Calculations on Sb7 V3 in Im-3m (constrained to the Mo₃Sb₇ lattice) with DFT-r2SCAN yield a mean nearest-neighbor separation of 2.801 Å and an average of the 9 shortest interatomic distances from the V site of 2.820 Å.

Calculations on cubic SrTiO₃ (biaxially strained by +1.5% in the (001) plane, cell otherwise fixed) with DFT-r2SCAN yield a calculated band gap of 2.24 eV. Measurements on unstrained SrTiO3 (cubic perovskite, Pm-3m) find a band gap of 3.2 eV.

With DFT-PBE, we obtain for La2 Lu1 O6 Y1 in Pm (-2.4% [010] uniaxial strain) (remark: doubtful) a hole effective mass (harmonic mean over directions) of 2.381 m_0.

Calculations on CaCdZn2O4 in Amm2 (+1.5% biaxial strain in the (010) plane) with DFT-PBEsol yield a unit-cell parameter a of 3.486 Å, a length of lattice vector b of 7.757 Å, a c of 8.787 Å, a calculated density of 4.854 g/cc, a mean nearest-neighbor separation of 2.035 Å and a shortest Zn–neighbor distance in the first coordination shell of 1.981 Å.

With DFT-PBE, we obtain for Cr1 Mo2 N6 W3 in C2/m (under biaxial strain of +2.4% in the (001) plane) an electronic density of states near the Fermi level (within about 0.4 eV) of 0.473 states/eV per atom, a spin polarization near EF of 12.94 %, a highest spin moment of any atom of 2.153 Bohr magnetons, a strain energy per atom of 23.47 meV per atom and an avg. in-plane stress (+ = tension) of 15.11 GPa.

With DFT-r2SCAN, we obtain for Hf1 N3 Nb1 Ti1 in P3m1 (remark: doubtful) an average of the 6 shortest interatomic distances from the Hf site of 2.207 Å.

Calculations on ordered WS₀.₇₅Se₁.₂₅ in P3m1 (under biaxial strain of +2% in the (0001) plane) with GFN1-xTB (tight binding) yield an average electron effective mass of 0.54 m_0.

Calculations on cubic LaAlO3 in Pm-3m (at 6 GPa) with r2SCAN+D3(BJ) yield a volume per atom of 10.5 Å^3/atom. In experiments on LaAlO3 (Pm-3m) at ambient pressure, the volume is 11.08 Å³/atom (diffraction).